Crystal; Symmetry; Case; Theory; Remark; Result; observed
Sr6P3N; R-3; -; r2SCAN+rVV10 and r2SCAN; -; hole polaron effective mass 8.2 m0; -
Cs8Br3Cl4; C2/m; -; r2SCAN+rVV10; -; average volume per atom 47.4 A^3/atom; -
Zr2Hf5N2; C2/m; -; r²SCAN; -; lowest volume plasmon energy Ep 17.23 eV; -
GaPtLa4; P21/m; -; r²SCAN; -; "main component Vzz of the EFG tensor at Pt 30.9 ×10²¹ V/m²; EFG asymmetry parameter η at the Pt site 0.68"; -
O0.7143Ta0.2857 glass; -; Co interstitial (Co_i), averaged over sites; HSE; "this method failed its lab check; a learned potential made the glass"; effective correlation energy U_eff at q = +2 2.74 eV; -
Ir6Rh5Fe; Immm; -; r²SCAN; -; EFG asymmetry parameter η at the Fe site 0.70; -
Ag2GeS3; Cmc21; at the r2SCAN geometry; G₀W₀@r2SCAN; -; theoretical smallest direct gap 1.99 eV; smallest direct gap = 2.13 eV (powder, UV-vis diffuse reflectance)
Rh3FeSc4; I4/mmm; -; r²SCAN; -; E_f -0.77 eV per atom; -
CrTlLi2F8; Cmmm; -; r2SCAN + spin-orbit coupling; -; "magneto-crystalline anisotropy energy density K_MCA 0.037 MJ/m³; magnetocrystalline energy 0.032 meV per magnetic atom"; -
Ba4BiPO; I4mm; -; HSE06 + spin-orbit coupling; -; "Seebeck coefficient along a at zero doping and T = 300 K -10 μV K⁻¹; intrinsic c-axis thermopower at 300 K -392 μV K⁻¹"; -
CrAs2F; P-1; -; r²SCAN; -; "plasma frequency ωp 2.46 eV; Fermi velocity vF (rms) 4.53 ×10⁵ m/s; bulk resistivity × electron mean free path 39.2 ×10⁻¹⁶ Ω m²; lowest free-carrier plasma energy 1.70 eV; max. plasma freq. 3.34 eV; ρλ product along the best axis 22.6 ×10⁻¹⁶ Ω m²"; -
Al2La4O9; P21/c; La vacancy (V_La), 4e (0.17, 0.63, 0.57), under optimal growth conditions for forming this defect; r2SCAN with HSE06 band edges; further charges may be stable; formation energy at the VBM for charge state +3 2.26 eV; -
cubic Cu3NbS4(100) with a tetragonal NbP(001) overlayer; -; -; r2SCAN+rVV10; -; interfacial dipole -0.64 eV; -
Pt2BaGeSb; P21/m; -; r²SCAN; -; universal anisotropy 8.1; -
AuGdBaSe2S; Cmcm; 197Au Mössbauer spectrum; r2SCAN+rVV10; -; "electric quadrupole splitting at the gold nucleus -0.62 mm/s; main component Vzz of the EFG tensor at Au -5.52 ×10²¹ V/m²; EFG asymmetry parameter η at the Au site 0.58"; -
B6O; R-3m; N replacing O (N_O), growth conditions giving the lowest defect formation energy; r2SCAN with HSE06 band edges; further charges may be stable; formation energy at the VBM for charge state 0 0.23 eV; -